HSE03 gives YScAl2 (space group P4/mmm) a theoretical energy gap of 0.00 eV. DFT-HSE06 predicts that rhombohedral Cs<sub>4</sub>MgP<sub>2</sub> (space group R-3m) has a mass per unit volume of 3.171 g/cm3, a mean NN distance of 3.096 Å, a lattice parameter a of 6.277 Å, a unit-cell edge length c of 28.45 Å and an average P nearest-neighbor distance of 2.379 Å. PBEsol+SOC predicts that nickel at the copper position (Ni<sub>Cu</sub>) in tetragonal YCuOSe (space group P4/nmm) (1 out of 8) has a cell spin magnetic moment of 0.943 μB, a largest local spin magnetic moment μ<sub>spin</sub> of 0.552 μB and a highest atom-resolved orbital moment m<sub>L</sub> in absolute value of 0.066 μB. DFT-r2SCAN predicts that Sr3HfNb2O9 (space group P4/mmm) has a lattice parameter a of 4.060 Å and a unit-cell edge length c of 12.22 Å. DFT-HSE06 predicts that rhombohedral Ge<sub>5</sub>SSe<sub>3</sub>Te (space group R3m) has a volume per atom of 23.6 Å^3/atom. DFT-HSE06 predicts that a neutral sulfur vacancy defect (Vac<sub>S</sub>) (3-fold site) in orthorhombic RbPS<sub>3</sub> (space group Immm) (40-atom simulation cell) has a theoretical largest energy gap near the Fermi level of 2.849 eV and a theoretical HOMO-LUMO gap of 2.849 eV. DFT-PBEsol gives Ta substituting for Lu in Lu2Si2O7 (space group C2/m) (12.5% Ta) a cell spin magnetic moment of 2 μB and a largest local spin magnetic moment μ<sub>spin</sub> of 0.942 μB. DFT-r2SCAN gives tetragonal Cr<sub>2</sub>B (space group I4/mcm) a volume per atom of 9.2 Å^3/atom. Experimentally, it has a volume of 9.67 Å³/atom (diffraction). RPA@r2SCAN gives Li2MgNi3H9 (space group P-3m1) an energy of mixing ΔE<sub>mix</sub> (reference states: LiNiH<sub>3</sub> and MgNiH<sub>3</sub>, both in space group Pm-3m) of -32.24 meV atom⁻¹. LAK gives tetragonal Sn<sub>2</sub>PbCdS<sub>4</sub> (space group P4/mmm) a mean density of states in a window of roughly ±0.4 eV centred on E<sub>F</sub> of 0.096 states/eV per atom. DFT-r2SCAN gives WC-type TaN a formation energy from the elements of -1.35 eV/atom. When TaN (phase not stated) is measured, the formation enthalpy is -58.2 kcal/mol (298 K). SOGGA predicts that bromine at the carbon position (Br<sub>C</sub>) (site 1 of 2) in trigonal W<sub>2</sub>C (space group P-31m) (1 out of 9) has an energy of substitution of 7.51 eV. DFT-PBEsol predicts that arsenic at the phosphorus position (As<sub>P</sub>) (6-fold site) in hexagonal Mo<sub>2</sub>P<sub>3</sub> (space group P-6m2) (1 out of 21) has a mean density of states in a window of roughly ±0.4 eV centred on E<sub>F</sub> of 0.222 states/eV per atom. DFT-PBEsol gives rhombohedral YFeGe<sub>2</sub> (space group R-3m) (remark: not the ground state) a mean density of states in a window of roughly ±0.2 eV centred on E<sub>F</sub> of 0.722 states/eV per atom, an average band velocity magnitude at E<sub>F</sub> of 3.374 10⁵ m/s, a spin polarization near E<sub>F</sub> of -19.19 %, a Voigt–Reuss–Hill shear modulus of 40.68 GPa, an E<sub>Hill</sub> of 107.9 GPa and a C<sub>11</sub> of 193.1 GPa. DFT-HSE06 gives the (110) cubic Sn surface (space group Pa-3) (6.4 Å thick layer) (remark: doubtful: it includes the strain energy of another functional's geometry) a γ<sub>surf</sub> of 0.25 J m-2. Measurements on Sn (I41/amd) find a mean surface energy of 0.673 J/m² (at melting point, in vacuum, zero creep). DFT-r2SCAN predicts that a neutral Te vacancy (site 2 of 6) in a sheet of InGa2Te3 (36-atom cell, from the pure elements) has an E<sub>form</sub> of 2.55 eV. r2SCAN+rVV10 gives Ni substituting for Pt in L12 Fe3Pt (space group Pm-3m) (1 in 8) an energy of substitution of 0.79 eV. DFT-r2SCAN predicts that the (11-20) rhombohedral CoNiCu<sub>2</sub> surface (space group R-3m) (6.2 Å thick layer) (remark: doubtful: it includes the strain energy of another functional's geometry) has a γ<sub>surf</sub> of 2.17 J m-2. HSEsol predicts that BaLaFeBiO6 (space group Cm) has a largest local spin magnetic moment μ<sub>spin</sub> of 4.029 μB. SCAN+rVV10 gives palladium at the niobium position (Pd<sub>Nb</sub>) in 2H-NbS<sub>2</sub> (1 out of 8) (remark: doubtful: the cells may differ in a second way, such as a distortion that only some of them made, so their differences needn't come from the stated change) a mean density of states in a window of roughly ±0.4 eV centred on E<sub>F</sub> of 0.456 states/eV per atom. DFT-PBEsol predicts that a (110)-cut slab of HfPd<sub>2</sub>In (around 10 Å in thickness) has an electron work function of 4.27 eV. DFT-PBEsol predicts that a (001)-cut slab of CoNi (~8 Å thick ({10-11} of the parent hexagonal lattice), outermost Co replaced by Fe) has an electron work function of 5.07 eV. SevenNet-0 (machine-learned potential) gives orthorhombic Co<sub>6</sub>ZnCd<sub>2</sub>Si<sub>3</sub> (space group Cmmm) a transverse acoustic velocity v<sub>T</sub> in polycrystalline form of 2.687 km/s and a Debye temperature (elastic) of 387.8 K. DFT-PBEsol gives the (10-11) rhombohedral NiSnO<sub>3</sub> surface (space group R-3) (8.6 Å thick layer) an ionization energy of 5.99 eV.